DFT results

formula, space group, case, method, remark, result, experiment
Al5PAs4, I-4m2, -, LAK, -, volume 23 Å³/atom, -
ordered As2S0.5Se2.5, -, nanosheet, PBE, doubtful: it includes the strain energy of another functional's geometry, formation energy -0.1 eV/atom, -
KMo2AgC2, P-6m2, "+1.5% uniaxial strain along [0001], other dimensions held", RPBE, -, "density of states within about 0.2 eV of the Fermi level 0.683 states/eV per atom; energy relative to the unstrained cell 1.980 meV/atom; uniaxial stress, positive in tension 2.395 GPa", -
ordered PbSe0.75Te0.25, C2/m, biaxially strained by +1.5% in the (100) plane, PBEsol, -, "energy relative to the unstrained cell 2.719 meV/atom; mean in-plane stress, positive in tension 0.986 GPa", -
BaSrRu2O6, Imm2, -, PBEsol, -, volume 12 Å³/atom, -
ordered Cs0.5Rb0.5Ga3, Cm, +3.6% [010]/[100] shear strain, PBEsol, -, energy relative to the unstrained cell 2.636 meV/atom; shear stress 0.931 GPa, -
Cd5ZnS5Se, P3m1, -, Stillinger-Weber (force field), -, lowest optical phonon at the zone centre (negative if imaginary) 41.11 cm⁻¹, -
TiVI6, P-31m, "ε_[0001] = +1%, uniaxial", PBE, -, calculated band gap 0.0 eV, -
MoOS, F-43m, +3.6% [001]/[110] shear strain, PBE, -, largest spin moment on one atom 1.765 μB; energy relative to the unstrained cell 0.645 meV/atom; shear stress 0.388 GPa, -
cubic ZnZrF6, -, -, r2SCAN+rVV10, -, shear modulus (Hill average) 33.80 GPa; Young's modulus (Hill average) 90.40 GPa; elastic constant C11 199.4 GPa; elastic constant C12 39.27 GPa; elastic constant C44 17.29 GPa, -
Hf4C3N, R-3m, -, PBE, -, volume 12 Å³/atom, -
zinc-blende CdS, F-43m, "-3% biaxial strain in the (001) plane, other dimensions held", PET-OMat-S (machine-learned potential), -, "energy relative to the unstrained cell 17.85 meV/atom; mean in-plane stress, positive in tension -3.894 GPa", -
Sc5Sn3, P63/mcm, -, PBEsol, -, formation energy -0.8 eV/atom, -
Mg2FeClBr5, P3m1, -, rVV10, -, magnetic moment 0.4 μB/atom, -
2H-CuGaO2, P63/mmc, -, r2SCAN+D3(BJ), -, volume 11 Å³/atom, CuGaO2 (R-3m): volume = 11.32 Å³/atom (diffraction)
Mo4SSeTe6, Pm, -, HSE06@PBE, -, calculated smallest direct gap 1.260 eV, -
ordered GaSe0.625S0.375, P3m1, -, PBE+D3(BJ), -, mean distance to the nearest neighbour 2.422 Å; lattice constant a 3.705 Å; mean distance from the Ga site to its 4 nearest neighbours 2.431 Å, -
HfSe2, P63/mmc, -, rVV10, -, lowest optical phonon at the zone centre (negative if imaginary) 16.94 cm⁻¹, -
ordered Ga0.2Al0.8As, Cm, "ε_[001] = -1%, uniaxial", r2SCAN, -, "hole mass (harmonic mean over directions) 0.266 m_e; energy relative to the unstrained cell 1.021 meV/atom; uniaxial stress, positive in tension -1.409 GPa", -
Ba2HfZrP4, P4mm, -, PBEsol, -, density 5.035 g/cm³; mean distance to the nearest neighbour 2.622 Å; lattice constant a 4.861 Å; lattice constant c 9.326 Å; mean distance from the P site to its first shell of neighbours 2.520 Å, -
MgSn5O6, P3m1, -, BLYP, -, hole mass (harmonic mean over directions) 2.806 m_e, -
KBaTiBiO6, F-43m, 12 GPa, PBE, -, electron effective mass 0.35 m_e, -
InScSi2O7, C2, -, PW91, doubtful: it includes the strain energy of another functional's geometry, formation energy -2.7 eV/atom, -
Li2ZrF6, P-31m, -, r2SCAN, doubtful, electron effective mass 5.04 m_e, -